Calculated properties

Q: What does DFT-PBEsol give for the neutral antimony vacancy (4-fold site) in Sr$_{2}$Rh$_{4}$PdSb$_{3}$ (space group P$\bar{4}$m2, #115) (supercell of 30 atoms)?
A: The density of states within about 0.4 eV of the Fermi level is 0.648 states/eV per atom.

Q: What does HSEsol give for Cs$_{2}$In$_{2}$As$_{2}$O (space group C2/m, #12)?
A: The calculated band gap is 1.6 eV.

Q: What does r2SCAN+SOC give for Ca2AgIn8 (space group P4/mmm)?
A: The density of states within about 0.4 eV of the Fermi level is 0.413 states/eV per atom.

Q: What does DFT (r2SCAN) give for tantalum-site molybdenum in C15 TaCr$_{2}$ (dopant: Mo, 25%)?
A: The lattice constant a is 6.863 Å, the mean distance from the doped site to its 16 nearest neighbours is 2.873 Å and the change in volume per atom is -1.328 %.

Task: estimate the DFT (r2SCAN) result for Ag$_{2}$Au$_{3}$Sn (space group C2, #5).
Answer: volume 18 Å³ per atom

Task: estimate the hybrid DFT (HSE06) result for S substituting for P (site 5 of 7) in In7GaP7As (space group Pm) (1 in 14).
Answer: calculated widest gap near the Fermi level 1.141 eV and calculated gap between filled and empty levels 0.000 eV

Q: What does OFR2 give for silicon-site arsenic in UOs$_{2}$Si$_{2}$ (space group Fmmm, #69) (sublattice concentration 1/16) (remark: doubtful: it includes the strain energy of another functional's geometry)?
A: The substitution energy is 0.7 eV.

Task: estimate the SCAN result for Ag2GeS3 (space group Cmc21).
Answer: onset of strong absorption (10 per μm) 1.938 eV, reflectance at 589 nm 25.07 %, refractive index at 589 nm 2.876, extinction coefficient at 589 nm 0.574, refractive index at 193 nm 2.111 and extinction coefficient at 193 nm 1.508

Task: estimate the DFT-PBEsol result for a two-dimensional structure of Zr$_{3}$TiS$_{4}$Se$_{4}$.
Answer: mean distance to the nearest neighbour 2.519 Å, height between the outermost atoms 3.072 Å, lattice constant a 7.253 Å, mean distance from Ti to its 6 nearest neighbours 2.503 Å and mean distance from Zr to its 6 nearest neighbours 2.603 Å

Q: What does DFT (r2SCAN) give for the Cu$_{8}$GaAl$_{2}$ (100) surface (space group P$\bar{1}$, #2) (slab thickness = 7.1 Å) (remark: doubtful)?
A: The density of states within about 0.2 eV of the Fermi level is 0.374 states/eV per atom.

Task: estimate the r2SCAN+rVV10 result for AgRh$_{3}$Ni$_{4}$Pt (space group Cm, #8).
Answer: density of states within about 0.4 eV of the Fermi level 1.015 states/eV per atom, spin polarisation near the Fermi level -49.19 % and largest spin moment on one atom 1.017 μB

Task: estimate the r2SCAN+SOC result for Al substituting for Si (5-fold site) in SrNiSi3 (space group I4mm) (1 in 27).
Answer: substitution energy 0.2 eV

Q: What does DFT (r2SCAN) give for Au$_{2}$CuSn$_{3}$ (space group P2$_{1}$/m, #11)?
A: The density of states within about 0.4 eV of the Fermi level is 0.346 states/eV per atom.

Task: estimate the hybrid DFT (HSE06) result for LiScSi$_{2}$O$_{6}$ clinopyroxene (space group C2/c, #15).
Answer: lattice constant a 9.805 Å, lattice constant b 9.005 Å, lattice constant c 5.366 Å, density 3.057 g/cm³, mean distance to the nearest neighbour 1.698 Å and β of the conventional cell 110.6 °
In experiments on LiScSi2O6 (C2/c), a = 9.805, b = 8.949, c = 5.358 Å (powder, 295 K, X-ray diffraction, on the paper's own axes).

Q: What does DFT (r2SCAN) give for Pb substituting for Sn in Pd5SnSe (space group P4/mmm) (1 in 4)?
A: The lattice constant a is 4.108 Å, the lattice constant c is 6.974 Å, the mean distance from the doped site to its 12 nearest neighbours is 2.891 Å and the change in volume per atom is 0.723 %.

Q: What does DFT (LDA) give for In substituting for Zn (next to 6 Cu, 2 Pd and 4 Zn) in PdCu5Zn6 (space group C2/m) (1 in 18) (remark: doubtful: it includes the strain energy of another functional's geometry)?
A: The substitution energy is 0.3 eV.

Q: What does DFT (r2SCAN) give for the neutral potassium vacancy in K$_{2}$LiAs (space group Cmcm, #63) (vs. pure elements, 32 atoms/cell)?
A: The formation energy is 1.6 eV.

Task: estimate the DFT-PBEsol result for the NiCuZnAl (110) surface (space group F$\bar{4}$3m, #216) (slab thickness = 4.1 Å).
Answer: surface energy 1.6 J/m²

Task: estimate the MACE-MPA-0 (machine-learned potential) result for Sr substituting for Cs in Cs2AgAuTe2 (space group P-6m2) (1 in 8).
Answer: substitution energy -0.4 eV

Task: estimate the DFT-PBEsol result for La$_{2}$Cu$_{4}$Ga$_{3}$Sn (space group C222, #21).
Answer: lattice constant a 6.031 Å, lattice constant b 6.043 Å and lattice constant c 10.18 Å

Q: What does DFT-PBEsol give for the CoMnS$_{3}$ (100) surface (space group P2$_{1}$/m, #11) (slab thickness = 22.6 Å)?
A: The mean distance to the nearest neighbour is 2.216 Å, the distance between the film's outermost nuclei is 22.04 Å and the shortest distance between two atoms is 2.149 Å.

Task: estimate the WC result for ordered Na$_{0.8}$Li$_{0.2}$I (space group Immm, #71).
Answer: calculated band gap 3.7 eV

Task: estimate the DFT (r2SCAN) result for ZrRhCuIn (space group F-43m).
Answer: density of states within about 0.2 eV of the Fermi level 0.671 states/eV per atom and mean Fermi velocity 3.775 10⁵ m/s

Q: What does DFT (LDA) give for the neutral silicon vacancy in Tl$_{2}$MnSiSe$_{4}$ (space group I$\bar{4}$2m, #121) (vs. pure elements, 32 atoms/cell) (remark: not the ground state; doubtful: it includes the strain energy of another functional's geometry)?
A: The formation energy is 3.1 eV.

Task: estimate the DFT-PBEsol result for a two-dimensional structure of PdV$_{2}$Te$_{6}$.
Answer: work function 4.8 eV

Q: What does DFT (r2SCAN) give for PdFePt$_{5}$ (space group Cm, #8) (remark: doubtful: it includes the strain energy of another functional's geometry)?
A: The formation energy is -0.1 eV per atom.

Q: What does TM give for the Ga (010) surface (space group Cmcm, #63) (slab thickness = 12.0 Å)?
A: The density of states within about 0.2 eV of the Fermi level is 0.432 states/eV per atom.

Q: What does SevenNet-0 (machine-learned potential) give for CuTiGe (space group I4/mmm, #139)?
A: The lowest optical phonon at the zone centre (negative if imaginary) is 57.23 cm⁻¹.

Q: What does BEEF-vdW give for platinum-site antimony (site 3 of 4) in a sheet of ordered PtS$_{0.75}$Se$_{1.25}$ (sublattice concentration 1/12) (remark: doubtful)?
A: The work function is 4.7 eV.

Task: estimate the DFT (r2SCAN) result for the CrTiZrN$_{3}$ (110) surface (space group I4mm, #107) (slab thickness = 6.5 Å).
Answer: density of states within about 0.2 eV of the Fermi level 0.260 states/eV per atom, spin polarisation near the Fermi level 26.08 % and largest spin moment on one atom 2.997 μB

Q: What does DFT (LDA) give for the (010) surface of LiAuS2 (space group C2/m) (12.4 Å film)?
A: The electron affinity is 4.6 eV.

Task: estimate the M06-SX result for La2Se2HF (space group P-6m2).
Answer: calculated widest gap near the Fermi level 2.878 eV and calculated gap between filled and empty levels 2.878 eV